{"formula": "ordered Mg0.25Zn0.75S", "sg": "P-4m2", "xc": "GW (G0W0 from HSE06)", "calculated band gap [eV]": 4.23, "observed": "Mg0.25Zn0.75S (alloy, P63mc): band gap = 3.95 eV (film, 300 K, optical transmission)"}
{"formula": "Pt3Sc4", "sg": "R-3m", "xc": "r²SCAN+SOC", "calculated band gap [eV]": 0.00}
{"formula": "CsAgOsO4", "sg": "I-4", "xc": "MACE-MPA-0 (machine-learned potential)", "volume [Å³ per atom]": 23.9}
{"formula": "B1 cadmium sulphide", "case": "-1% uniaxial strain along [111]", "xc": "PBEsol+D3(BJ)", "volume [Å³ per atom]": 18.9, "observed": "unstrained CdS (F-43m): volume = 24.81 Å³/atom (diffraction)"}
{"formula": "HfN4NbZr2", "sg": "Pmm2", "xc": "LDA", "calculated band gap [eV]": 0.00}
{"formula": "Cs2KYCl6", "sg": "Fm-3m", "xc": "RS-DDH", "calculated smallest direct gap [eV]": 8.361}
{"formula": "Mg3ZnSi2O8", "sg": "Cm", "case": "+3% uniaxial strain along [001]", "xc": "r²SCAN", "energy relative to the unstrained cell [meV/atom]": 7.219, "uniaxial stress, positive in tension [GPa]": 8.641}
{"formula": "Ni3RhZr8", "sg": "P422", "xc": "SevenNet-l3i5 (machine-learned potential)", "formation energy [eV per atom]": -0.38}
{"formula": "antifluorite potassium telluride", "case": "+1.5% uniaxial strain along [001]", "xc": "HSE06", "calculated band gap [eV]": 2.88}
{"formula": "Al2InP3", "sg": "Immm", "case": "on the lattice of GaAl2P3", "xc": "PET-OMAD-S (machine-learned potential)", "lowest optical phonon at the zone centre (negative if imaginary) [cm⁻¹]": 96.82}
{"formula": "C4V3Zr", "sg": "Pmm2", "xc": "optB86b-vdW", "remark": "doubtful: it includes the strain energy of another functional's geometry", "formation energy [eV per atom]": -0.01}
{"formula": "copper(I) tetracyanoborate", "sg": "P-43m", "case": "-0.8% biaxial strain in the (001) plane", "xc": "LDA", "mean electronic relative permittivity": 3.182, "long-wavelength refractive index (mean over directions)": 1.784, "birefringence (extraordinary less ordinary index)": 0.016}